First-principles data

r²SCAN+D3(BJ) predicts that C₁₆H₆Cl₂N₄ (P2₁/c, no. 14) (under 2 GPa) has a hole effective mass (harmonic mean over directions) of 2.188 m0.
HSE06 gives Cs3K2AgSb2 (R-3m) (-1.2% biaxial strain in the (10-10) plane) (remark: doubtful) a hole effective mass (harmonic mean over directions) of 1.197 m0.
rVV10 predicts that C4H9NO2Se (P-1) (at 1.5 GPa) (remark: doubtful: the cell isn't fully relaxed) has a hole effective mass (harmonic mean over directions) of 2.149 m0.
r2SCAN predicts that GaNbO₄ (gallium niobate) (C2/m, no. 12) (remark: doubtful) has a hole effective mass (harmonic mean over directions) of 2.312 m0.
vdW-DF-C09 predicts that Ge₇S₂SeTe₄ (R3m, no. 160) (remark: doubtful: the gap is so narrow that the bands may be inverted) has a hole effective mass (harmonic mean over directions) of 0.286 m0.
r2SCAN predicts that Mg₂Be₃Se₄Te (Imm2, no. 44) has a hole effective mass (harmonic mean over directions) of 0.541 m0.
HSE06+D3(BJ) gives C₁₀H₂₀MgO₁₂ (P-1, no. 2) (under 0.5 GPa) (remark: doubtful) a hole effective mass (harmonic mean over directions) of 3.984 m0.
SCAN predicts that cubic cesium lead bromide (Pm-3m, no. 221) has a hole effective mass (harmonic mean over directions) of 0.164 m0. In the lab, CsPbBr3 (Pnma) shows a hole mass of 0.24 m_e (single crystal, angle-resolved photoelectron spectroscopy).